Simulation summary

formula, symmetry, case, observed, theory, remark, result
LaIrInSnGe, No. 129, -, -, r²SCAN, -, enthalpy of formation -0.67 eV per atom
BaIr₂P₂, No. 139, -, volume = 19.58 Å³/atom (diffraction), r2SCAN+rVV10, -, mean atomic volume 19.7 A^3/atom
"(Li, Cd)-codoped CuI (10^15.1 and 10^15 cm⁻³, respectively) grown at 290 °C and an anion share of 0.85", -, -, -, VASP (PBEsol with hybrid band edges), -, log₁₀ of the free-hole density n_h in cm⁻³ 19.10; acceptor binding energy 0.150 eV; log₁₀ of the concentration of compensating charges in cm⁻³ 17.45; log10 dopant solubility [cm^-3] 21.35; supersaturation Δμ -0.537 eV
CuAuO₂, No. 12, (100)-oriented surface, -, r²SCAN, -, surface energy 0.22 J/m2
Gd₂Cu₂In, No. 127, -, "ordered moment = 7 μB (for Gd, 2 K, saturation magnetisation per Gd)", r²SCAN, -, largest site-resolved magnetic moment 7.17 μB; saturation magnetisation μ_0M_s 1.65 T; Fermi-level spin polarization magnitude 4 %; magnetic energy difference ΔE = E_other − E_FM (lowest-energy other order) 18 meV per magnetic atom
Si₃Ge/Si heterostructure containing Al–P pairs (Si strain +1.4%), -, -, -, VASP (PBE), positive if it keeps its carrier in the second material, offset between the valence band maxima 0.562 eV; conduction band edge discontinuity at the interface -0.541 eV
LaRh, No. 225, -, -, GGA-PBE, -, calculated band gap 0.00 eV
Y₂Pd₆B, No. 225, -, -, r²SCAN, -, enthalpy of formation -0.84 eV per atom
WC electrode on the HfO₂/SiO₂ bilayer (1.4 nm/0.7 nm) with 3 N at the O plane and 1 Sc at the cap plane, -, -, -, VASP (PBE), -, "V_GS(th) 0.331 V; log10 gate leakage -2.20 A/cm²; Φ_m,eff 4.53 eV"
Ga4AlAs5, Cmc21, -, -, r²SCAN, -, r2SCAN electronic dielectric constant 10.27
LaPtGe2, Immm, (103) surface, -, r²SCAN, -, WF 3.58 eV
Cu₂HfI₆, No. 5, -, -, r2SCAN+rVV10, -, mass density 6.01 g/cm3; formation energy with respect to competing phases 38 meV atom⁻¹; cohesive energy 3.25 eV per atom
potassium metaantimonate, No. 148, "(0001)-oriented surface, atoms: as cut", -, "DD-RSH-CAM, with the vacuum from r2SCAN+rVV10", -, ionization energy (IE) calculated with the DD-RSH-CAM hybrid functional 5.83 eV; electron affinity χ calculated with DD-RSH-CAM -0.67 eV
K₂TaAsO₆, No. 225, -, -, r²SCAN, -, enthalpy of formation -2.18 eV per atom
scandium orthoniobate, No. 2, -, -, r²SCAN, -, enthalpy of formation -3.25 eV per atom
CaBeZnAs₂, No. 164, -, -, r2SCAN+rVV10, -, mean atomic volume 19.1 A^3/atom
Pt3PbB, P4mm, -, -, r²SCAN, -, mass density 16.35 g/cm3; formation energy with respect to competing phases 101 meV atom⁻¹; cohesive energy 5.38 eV per atom; electronic density of states at the Fermi level N(E_F) 0.39 per eV per atom
La₃C₂N₂, No. 12, (111)-oriented surface, -, r2SCAN+rVV10, -, WF 1.83 eV
CaPdCd, No. 62, -, -, r²SCAN, -, mass density 6.42 g/cm3; formation energy with respect to competing phases -13 meV atom⁻¹; cohesive energy 3.05 eV per atom; electronic density of states at the Fermi level N(E_F) 0.40 per eV per atom
BiCdO₂Br, No. 38, "(015)-oriented surface, against: water", -, "band alignment (HSE06, as a correction to r2SCAN+rVV10)", -, band-edge margin for hydrogen production at pH 7 with the HSE06 hybrid functional 0.61 eV; depth of the valence band edge below the water oxidation level at pH 7 with the HSE06 hybrid functional 1.21 eV; limiting margin by which the HSE06 band edges straddle the water redox potentials at pH 7 0.61 eV
CaAl2Se4, Cccm, "ion: Ca, by: vacancy", -, the learned potential PET-MAD (on structures that it relaxed and DFT didn't), -, MLIP energy barrier for calcium migration via the vacancy mechanism 0.50 eV; Ca vacancy migration barrier for 3D diffusion (machine-learning potential) 3.96 eV
Be₃Te₂Se, No. 36, (100)-oriented surface, -, r²SCAN, -, semilocal ionization energy 5.53 eV; electron affinity E_ea calculated with a semilocal XC functional 2.68 eV
Na₂SnP₂, No. 62, -, -, r2SCAN+rVV10, -, mass density 3.24 g/cm3; formation energy with respect to competing phases 78 meV atom⁻¹; cohesive energy 2.93 eV per atom
SrRu₃C, No. 221, -, -, r²SCAN, -, mean atomic volume 14.8 A^3/atom